Calculated properties

1. Ba3Al2TiO4(BO3)2F2 in Amm2: DD-r²SCANH with spin-orbit coupling DD-r2SCANH minimum direct gap minus fundamental gap 0.30 eV
2. ThSi2 in P6/mmm, spin-orbit: if heavy: the Boltzmann equation for a metal (on r²SCAN's electron-phonon coupling, with PBEsol's spin-orbit correction) phonon-limited electrical resistivity at 300 K (r2SCAN, including any spin-orbit correction) 15.84 μΩ·cm, intrinsic (phonon-limited) resistivity along the easy transport direction at 300 K 13.49 μΩ·cm, resistivity anisotropy ρ_max/ρ_min 1.80, conduction-electron mean free path at 300 K calculated with r2SCAN plus any correction for spin-orbit interaction 9.0 nm, electron transport relaxation time τ_tr at 300 K (Drude model, r2SCAN, incl. any SOC correction) 10.6 fs, r2SCAN resistivity of a square wire of width 8 nm at 300 K, including any spin-orbit correction 25.6 μΩ·cm
3. LiInF2 in I4/mcm, gap: HSE06, wavelength: 589, thickness: 500: r²SCAN+rVV10 with independent particles and HSE06's gap, where absorption reaches 1 per μm absorption onset (α = 1 μm⁻¹) 1.23 eV
4. AgAuSiSe3 in Cc: r²SCAN+rVV10 density 6.50 g/cm^3, energy relative to the most stable decomposition products 83 meV/atom
5. AcBi2 in Cmcm: r²SCAN+rVV10 total magnetic moment per atom 0.00 Bohr magnetons per atom
6. Sc2Ti3O9 in C2/c: Meep, on r²SCAN with the gap of HSE06 zone efficiency of a planar lens at 365 nm 86 %
7. SbTe in P-3m1: rev-vdW-DF2 density 6.38 g/cm^3, energy relative to the most stable decomposition products 239 meV/atom, total DOS at the Fermi energy 0.63 per eV per atom
8. Ni2Pd3 in C2/m: r2SCAN average volume per atom 13.4 Å3/atom
9. Cr in Im-3m, no spin: r2SCAN average volume per atom 11.3 Å3/atom [experiment: Cr (Im-3m): volume = 11.99 Å³/atom (diffraction)]
10. ordered Cd0.5Zn0.5As2 in Pc: r²SCAN+rVV10 modulus of rigidity (G) 28 GPa, Young's modulus E 72 GPa
11. AsTe2 in P21/c: r²SCAN+D4 total magnetic moment per atom 0.00 Bohr magnetons per atom
12. LaY(BO3)2 in P21/c, temperature: 300, mass of: Y, mass: 175.0: Boltzmann equation in r²SCAN, with Y's mass set to 175 maximum directional κ_L at 300 K from the r2SCAN phonon Boltzmann transport equation with one element's mass modified 1.64 W/m·K, lattice thermal conductivity along the least conductive direction at 300 K (BTE, r2SCAN, one element's atomic mass modified) 1.35 W/m·K, κ_lat anisotropy ratio (max/min) at 300 K from the r2SCAN phonon BTE with mass substitution on a single element 1.22, average frequency-normalised phonon broadening at 300 K from Boltzmann transport in r2SCAN with a modified mass for one element 3.50 %, coherence fraction κ_C/(κ_P + κ_C) at 300 K from r2SCAN BTE calculations with one element's mass modified 29.00 %, four-phonon scattering fraction for heat-carrying modes at 300 K from the Boltzmann transport equation with r2SCAN and an altered atomic mass for one element 15.4 %
13. ScSI in Pmmn, temperature: 300: r²SCAN+rVV10 phonon thermal conductivity along the c axis at 300 K from r2SCAN Boltzmann transport calculations 0.69 W/m·K
14. Ag3Cd3In in I4mm: r2SCAN density 9.38 g/cm^3, energy relative to the most stable decomposition products 38 meV/atom, total DOS at the Fermi energy 0.24 per eV per atom
15. Y3SbTe6 in C2/m: r²SCAN, of the electrons alone, at long wavelengths linear birefringence 0.322, refractive index n 3.177
16. Ir3Ge2Te in P21/c: LDA total magnetic moment per atom 0.00 Bohr magnetons per atom